First-principles data

| crystal | space group | system | theory | remark | result | experiment |
|---|---|---|---|---|---|---|
| Fe6Ga2Al | C2/m, no. 12 | - | SevenNet-l3i5 (machine-learned potential) | - | enthalpy of formation -0.21 eV/atom | - |
| PbSe | P63/mmc | (10-10) surface, 7.3 Å film | PET-OMAD-S (machine-learned potential) | - | E_surf 0.31 J m-2 | - |
| Sr2YCu3O6 | P4/mmm, no. 123 | (101) face, 10.7-Å-thick slab | r2SCAN+D3(BJ)-ATM | doubtful: it includes the strain energy of another functional's geometry | E_surf 1.15 J m-2 | - |
| NbAsSe5 | - | Mo_Nb defect in a sheet, substituted fraction x = 1/4 | DFT-HSE06 | - | D(E) averaged from about 0.4 eV below to about 0.4 eV above EF 0.254 states/eV per atom | - |
| La4RuAu | C2/c, no. 15 | - | DFT-r2SCAN | - | enthalpy of formation -0.46 eV/atom | - |
| NaLiBeGeSe4 | I-4, no. 82 | - | DFT-PBEsol | doubtful: the cell and its end members may not have kept one structure | mixing energy relative to Na2BeGeSe4 and Li2BeGeSe4 in the I-4 structure 9.343 meV/atom | - |
| YbAu3 | Pmmn, no. 59 | (001) face, 5.2-Å-thick slab | MS-PBEl | doubtful: the cells may differ in a second way, such as a distortion that only some of them made, so their differences needn't come from the stated change | D(E) averaged from about 0.2 eV below to about 0.2 eV above EF 0.217 states/eV per atom | - |
| Ba3Ga2Al3 | P63/mmc, no. 194 | In_Ga defect, substituted fraction x = 1/8 | r2SCAN+SOC | - | D(E) averaged from about 0.4 eV below to about 0.4 eV above EF 0.405 states/eV per atom | - |
| chalcopyrite cadmium silicon arsenide | - | Cl_As defect, substituted fraction x = 1/16 | r2SCAN+D4 | - | substitution energy 0.51 eV | - |
| CaIrAlGa5 | P4mm, no. 99 | - | DFT (LDA) | - | D(E) averaged from about 0.4 eV below to about 0.4 eV above EF 0.347 states/eV per atom | - |
| BaPtZn | P63/mmc, no. 194 | neutral V_Zn defect, pure-element reservoirs, 24-atom supercell | DFT-PBEsol | - | ΔEf 1.10 eV | - |
| La5Bi4Sb | Immm, no. 71 | - | DFT-r2SCAN | - | D(E) averaged from about 0.4 eV below to about 0.4 eV above EF 0.126 states/eV per atom | - |
| Ca4Zn2Al | R-3m, no. 166 | - | DFT (LDA) | - | D(E) averaged from about 0.2 eV below to about 0.2 eV above EF 0.748 states/eV per atom; G_Hill 18.26 GPa; Hill-averaged Young's modulus 46.79 GPa; c11 62.05 GPa; c12 35.52 GPa; c13 14.76 GPa | - |
| trimanganese silicide (Mn3Si) | Fm-3m, no. 225 | - | optB86b-vdW | doubtful | D(E) averaged from about 0.4 eV below to about 0.4 eV above EF 0.986 states/eV per atom; DOS spin polarization near EF 63.34 %; largest local magnetic moment (spin contribution) 2.167 μ_B | ordered moment = 0.19 μB (single crystal, for Mn, single-crystal neutron diffraction) |
| Ge5Te6 | C2/m, no. 12 | - | DFT-HSE06 | - | D(E) averaged from about 0.4 eV below to about 0.4 eV above EF 0.446 states/eV per atom | - |
| ZrTeS4 | P2/m, no. 10 | isolated sheet, 2-layer slab | DFT (LDA) | - | VBM depth below vacuum 6.14 eV | - |
| TiAg2Al9 | P4/mmm | neutral Al vacancy (site 2 of 4), 48-atom cell | OFR2 | - | D(E) averaged from about 0.4 eV below to about 0.4 eV above EF 0.422 states/eV per atom | - |
| Ta8Ir | I4/mmm | (110) surface, 6.8 Å film | DFT-PBEsol | - | E_surf 2.95 J m-2 | - |
| ordered Sn0.25Si0.25Ge0.5 | Amm2, no. 38 | neutral V_Sn defect (next to 4 Ge), 32-atom supercell | DFT-HSE06 | doubtful: the cell, or its vacuum, may be too small for this result | computed E_gap (HOMO-LUMO) 0.138 eV | - |
| Pt2Si3 | P63/mmc, no. 194 | Pb_Pt defect, substituted fraction x = 1/12 | DFT (LDA) | doubtful: it includes the strain energy of another functional's geometry | substitution energy 3.97 eV | - |
| PtAuGa2 | - | (110) film, about 9 Å thick (on the ordered crystal's own axes) | MS1 | - | computed energy gap 0.00 eV | - |
| PbSnSeTe | R-3m, no. 166 | P_Te defect (next to 6 Sn), substituted fraction x = 1/8 | DFT-PBEsol | - | computed E_gap (HOMO-LUMO) 0.000 eV | - |
| YGe | Pnma | (100) surface, 15.8 Å film | r2SCAN+rVV10 | - | computed energy gap 0.00 eV | bulk YGe (Cmcm): band gap = 0 eV (metallic, no gap) |
| AgCu7 | P2/m, no. 10 | Li_Cu defect (site 5 of 5), substituted fraction x = 1/28 | r2SCAN+D3(BJ)-ATM | doubtful: it includes the strain energy of another functional's geometry | substitution energy -0.24 eV | - |
| SrMg2As2 | P-3m1, no. 164 | (10-11) face, 6.8-Å-thick slab | DFT-r2SCAN | - | E_surf 0.56 J m-2 | - |
| SrAg2S2 | Fddd | K substituting for Sr, 1 in 6 | r2SCAN+rVV10 | - | substitution energy 3.27 eV | - |
| Ca3Pt2Au | Cmmm, no. 65 | (010) face, 14.7-Å-thick slab | MACE-MPA-0 (machine-learned potential) | - | E_surf 0.74 J m-2 | - |
| La2PtPdAsP | Cm, no. 8 | - | WC | doubtful: it includes the strain energy of another functional's geometry | mixing energy relative to La2PtPdP2 and La2PtPdAs2 in the P-6m2 structure -1.414 meV/atom | - |
| MoReS4 | Pm, no. 6 | isolated sheet, 1-layer-thick film | optPBE-vdW | doubtful: it includes the strain energy of another functional's geometry | enthalpy of formation -0.65 eV/atom | - |
| Ta3W3Mo | Cm, no. 8 | Re_W defect (site 1 of 3), substituted fraction x = 1/12 | r2SCAN+SOC | doubtful: it includes the strain energy of another functional's geometry | substitution energy -0.47 eV | - |
| Cu2CdSnTe4 | I-42m, no. 121 | Co_Cu defect, substituted fraction x = 1/8 | DFT-r2SCAN | doubtful: the run may have ended in a false, metastable or unconverged electronic or spin state | lattice parameter a 6.267 Å; lattice parameter c 12.40 Å; average bond length at the dopant site (4 nearest neighbors) 2.588 Å; per-atom volume change ΔV/V0 0.646 % | - |
| Rh2Pt | Pnma | - | DFT-PBEsol | - | min. optical phonon freq. at Γ (imag. as negative) 89.99 cm⁻¹ | - |